Simulation summary

vacancy-ordered double perovskite Rb$_2$TeBr$_6$ [Fm$\bar{3}$m, no. 225] by DFT-r2SCAN → atomic volume 35.8 Å³ per atom
Heusler Mn$_2$VAl [Fm$\bar{3}$m, no. 225] by optB86b-vdW → magnetization M 0.50 μB per atom; vs measured: saturation moment per atom = 0.475 μB (4.2 K, magnetisation)
L12-ordered Fe$_3$Pt by r2SCANh → length of lattice vector a 3.758 Å; vs measured: a = 3.72 Å
orthorhombic SiS$_2$ [Ibam, no. 72] by r2SCAN+D3 → length of lattice vector a 5.499 Å, unit-cell parameter b 9.601 Å, unit-cell parameter c 5.517 Å; vs measured: a = 5.564 Å (structure determination, on the paper's own axes)
hexagonal Mn$_3$Sn [P6$_3$/mmc, no. 194] by r2SCANh → length of lattice vector a 5.880 Å, unit-cell parameter c 4.743 Å; vs measured: a = 5.66, c = 4.52 Å (Ni3Sn (D0_19) type, single-phase alloy near 21.4 at.% Sn, X-ray diffraction)
cubic TbN [Fm$\bar{3}$m, no. 225] by revPBE → atomic volume 15.4 Å³ per atom; vs measured: volume = 15.01 Å³/atom (diffraction)
L21 Ni$_2$ZrSn by r2SCAN+rVV10 → length of lattice vector a 6.243 Å; vs measured: a = 6.27 Å (MnCu2Al type (Heusler), X-ray powder diffraction)
cubic EuF$_2$ [Fm$\bar{3}$m, no. 225] by rVV10 → zone-centre transverse optical phonon frequency 180 cm-1; vs measured: zone-centre TO phonon = 194 cm⁻¹ (fluorite, 298 K)
Li2O [Fm-3m] by DFT-r2SCAN → atomic volume 8.0 Å³ per atom; vs measured: volume = 8.23 Å³/atom (diffraction)
monoclinic CuMnO$_2$ by revPBE → spin magnetic moment of Mn 3.16 μB; vs measured: ordered moment = 3.03 μB (for Mn, roughly, at 4 K, by neutron diffraction, on a powder)
rock salt SrTe [Fm$\bar{3}$m, no. 225] by DFT-r2SCAN → C$_{33}$ 82.6 GPa, C$_{44}$ 16.4 GPa, C$_{66}$ 16.4 GPa
rhombohedral TiF$_3$ by HSE06+D3 → theoretical minimum direct band gap 2.87 eV